Calculations on Sc2MoS (R-3m, rhombohedral) with MGGAC yield a computed band gap of 0.00 eV.

Calculations on TiNbSn2As2 (P4mm) (+3% biaxial strain in the (001) plane) with DFT-HSE06 yield a computed band gap of 0.00 eV.

Calculations on La4As2SbBi (P2/m, monoclinic) (uniaxial [100] strain of -1.2%) with DFT-PBEsol yield a computed band gap of 0.00 eV.

With HISS+SOC, we obtain for C8H8O2Te2 (P-1, triclinic) (at 1.5 GPa) a computed band gap of 0.00 eV.

Calculations on Y4ScSb5 (I4/m, tetragonal) with DFT-HSE06 yield a computed band gap of 0.00 eV.

With PBEsol+DMFT, we obtain for SnMoS4 (Cm, monoclinic) a computed band gap of 0.00 eV.

Calculations on Y4Hf3 (I4/mmm, tetragonal) (+2% (001) biaxial strain) with DFT-r2SCAN yield a computed band gap of 0.00 eV.

Calculations on SrNbNO2 (Ima2, orthorhombic) (at 15 GPa) with DFT-PBEsol (remark: doubtful: two programs disagree under PBEsol) yield a computed band gap of 0.93 eV. As measured, SrNbNO2 (alloy, I4/mcm) at ambient pressure has a band gap of 1.9 eV (optical absorption edge).

With sX-LDA, we obtain for WGeO4 (Pnna) (+1% biaxial strain in the (001) plane) a computed band gap of 1.58 eV.

With DFT-HSE06, we obtain for ordered Si0.4Ge0.6 (R3m, rhombohedral) (at 1.5 GPa) a computed band gap of 1.06 eV. Experimentally, Si0.4Ge0.6 (alloy, amorphous) has an optical gap of 1.53 eV (film, hydrogenated (about 10 at.% H), E04 gap (absorption 10^4 cm-1), photothermal deflection spectroscopy).

Calculations on FeC6Ge2N6 (P-3, trigonal) (at 2 GPa) with DFT-HSE06 (remark: doubtful: the cells may differ in a second way, such as a distortion that only some of them made, so their differences needn't come from the stated change) yield a computed band gap of 4.81 eV.

Calculations on HfFeH (Pmma) with SOGGA yield a computed band gap of 0.00 eV.

Calculations on TlGaSTe (P3m1, trigonal) (+3% equibiaxial strain in (0001), other strain components zero) with HSE06+D3(BJ) yield a computed band gap of 0.00 eV.

Calculations on Sr2ZrSnO6 (P2_1/c, monoclinic) with DFT-HSE06 yield a computed band gap of 5.90 eV.

Calculations on Ge2H6Zn (P2_1/c, monoclinic) with r2SCAN+rVV10 yield a computed band gap of 2.77 eV.

Calculations on InAlAsSb (Pmc2_1, orthorhombic) (constrained to the InAlPSb lattice) with DFT-PBEsol yield a computed band gap of 0.46 eV.

Calculations on Ag4In4Se5S3 (P1, triclinic) with DFT-HSE06 yield a computed band gap of 1.34 eV.

Calculations on SrIr2Si2 (I4/mmm, tetragonal) (+3% axial strain along [100] at fixed cross-section) with DFT-HSE06 yield a computed band gap of 0.00 eV.

Calculations on Mg4PdRh (Cmmm, orthorhombic) with DFT-r2SCAN yield a computed band gap of 0.00 eV.

With optB86b-vdW, we obtain for C20H19NO4 (P-1, triclinic) (-1.2% (010) biaxial strain) a computed band gap of 1.93 eV.

Calculations on TiRuSb2O8 (Amm2, orthorhombic) with DFT (LDA) yield a computed band gap of 0.00 eV.

With DFT-r2SCAN, we obtain for Co3B2 (Imma, orthorhombic) (constrained to the Ir3B2 lattice) a computed band gap of 0.00 eV.

Calculations on ZrNiGa (P-62m) with DFT-PBEsol yield a computed band gap of 0.00 eV.

With SCAN+rVV10, we obtain for GaSbO4 (P2/c) a computed band gap of 2.06 eV.